We ran HSE06 on BaCu2S2 (I4/mmm) and found that its computed minimum direct energy gap is 1.44 eV and its computed band-gap energy (incl. SOC) is 1.44 eV. Experiment gives BaCu2S2 (phase not stated) a band gap of 2.3 eV. Experiment gives BaCu2S2 (α, Pnma) a band gap of 2.3 eV.

When MnSnF6 (R-3) (double counting: following, bands: r2scan, kelvin: 1200) is calculated with r²SCAN+DMFT at 1200 K with no U on the anions, paramagnetic, the DMFT bandgap E_g in the PM phase is 2.41 eV, the largest persistent on-site moment along one axis in the paramagnetic DMFT solution is 4.85 μ_B and the maximum DMFT instantaneous local moment √⟨m_z²⟩ is 4.86 μ_B.

When Sr2ZnMoO6 (Fm-3m) (no spin) is calculated with r²SCAN, the volume is 12.5 Å³/atom. Experiment gives Sr2ZnMoO6 (I4/m) a volume of 12.46 Å³/atom (diffraction).

We ran r²SCAN+U on xanthiosite (Ni₃(AsO₄)₂) and found that its computed bandgap energy is 3.23 eV.

When c-ZrO₂ is calculated with r²SCAN, the volume is 11.0 Å³/atom. When ZrO2 (Fm-3m) is measured, the volume is 11.34 Å³/atom (diffraction).

When KPt₂S₃ (R-3m) is calculated with r²SCAN, the shear modulus is 17 GPa and the Young's modulus is 45 GPa.

We ran AFQMC on cohesion (with the RPA's size correction) on T2-MgAl₂C₂ and found that its E_coh (AFQMC) is 4.952 eV atom⁻¹ and its fraction of the cohesive energy due to electron correlation is 34 %.

When Ga₄SnSb₂Te (I-42m) is calculated with r²SCAN+rVV10, the net spin moment is 0.00 μ_B/atom.

We ran LDA on Ti₃RhC₂ (P6₃/mmc) and found that its ΔE_f is -0.86 eV atom⁻¹.

When LiFeAlH6 (P63) is calculated with HSE06, the computed minimum direct energy gap is 3.50 eV.

We ran r²SCAN+U on Ni7(TeO3)6Cl2 (R-3) and found that its maximum on-site magnetic moment is 1.70 μ_B, its magnetization is 0.00 T and its energy by which FM order is favored over the best competing order is -2 meV per magnetic atom.

When Na₂Mg(SO₄)₂·4H₂O (P2₁/c) is calculated with r²SCAN+rVV10, the shear modulus is 24 GPa and the Young's modulus is 60 GPa.

When Sc₁₂Ni₅Bi (Immm) is calculated with r²SCAN (remark: the magnetic order is undecided), the net spin moment is 0.09 μ_B/atom.

We ran r²SCAN+rVV10 on CuVSb₂S₆ (P1) and found that its volume is 23.0 Å³/atom.

We ran AFQMC on cohesion (against r²SCAN) on elpasolite K₂NaYF₆ and found that its cohesive energy correction ΔE_coh from AFQMC is 0.03 eV atom⁻¹.

We ran r²SCAN on PbTi₂O₆ (C2/m) and found that its bulk elastic modulus is 160 GPa.

We ran r²SCAN+U on the (10-11) surface of SrMn2F6 (P-31m) and found that its ionization potential (IP) is 5.71 eV.

We ran r²SCAN on Nb₂B₃ (Cmcm) and found that its calculated density is 7.18 g/cc, its energy relative to competing phases is -7 meV/atom, its cohesive energy E_c is 7.08 eV atom⁻¹ and its electronic density of states at the Fermi level N(E_F) is 0.27 per eV per atom.

When Ni5O4(AsO4)2 (C2/m) is calculated with r²SCAN, the shear modulus is 63 GPa and the Young's modulus is 162 GPa.

When KMn₃S₆(0001) (P-3m1) is calculated with r²SCAN+rVV10, the surface energy per unit area is 0.19 J/m².

When SrNiH₃ (Pm-3m) is calculated with r²SCAN, the volume is 9.8 Å³/atom.

We ran r²SCAN on NdPtIn(11-20) (P-62m) and found that its surface energy per unit area is 1.19 J/m².

We ran r²SCAN+DMFT at 600 K with a fixed double counting, paramagnetic on Fe8Co (I4/mmm) and found that its DMFT bandgap E_g in the PM phase is 0.0 eV, its maximum DMFT instantaneous local moment √⟨m_z²⟩ is 2.41 μ_B and its largest persistent on-site moment along one axis in the paramagnetic DMFT solution is 1.92 μ_B.

We ran HSE06 on Nd₂(CN₂)₃ (R-3c) (remark: 4f levels left out) and found that its computed minimum direct energy gap is 4.98 eV.

We ran r²SCAN+U on NaV₄O₈ (Cm) and found that its net spin moment is 0.38 μ_B/atom.

When Zr₂TiC₂(131) (C2/m) is calculated with r²SCAN, the electron work function is 3.54 eV.

When SrLaCoO₄ (I4mm) is calculated with r²SCAN+U, the bulk elastic modulus is 162 GPa.

When Al₂SiTe (I-42d) is calculated with AFQMC on cohesion (with the RPA's size correction), the E_coh (AFQMC) is 3.79 eV atom⁻¹ and the fraction of the cohesive energy due to electron correlation is 39 %.

We ran r²SCAN on Y₃Ni₃Ga₈ (Immm) and found that its ΔE_f is -0.63 eV atom⁻¹.

We ran Boltzmann equation in r²SCAN, with Os's mass set to 58.7 on NiOsO4 (Cmmm) (temperature: 300, mass of: Os, mass: 58.7) (remark: without scattering by electrons or spins) and found that its κ_l,b (300 K, BTE, r2SCAN, mass substitution on one element) is 19.24 W/m-K and its r²SCAN Boltzmann transport lattice thermal conductivity κ_lat along c at 300 K with an artificial mass for one element is 35.90 W/m-K.

When the (001) surface of Li5TiAs3 (P21/c) is calculated with r²SCAN, the surface energy per unit area is 0.60 J/m².

We ran r²SCAN+D4 on Sb₈Te₃ (R-3m) and found that its net spin moment is 0.00 μ_B/atom.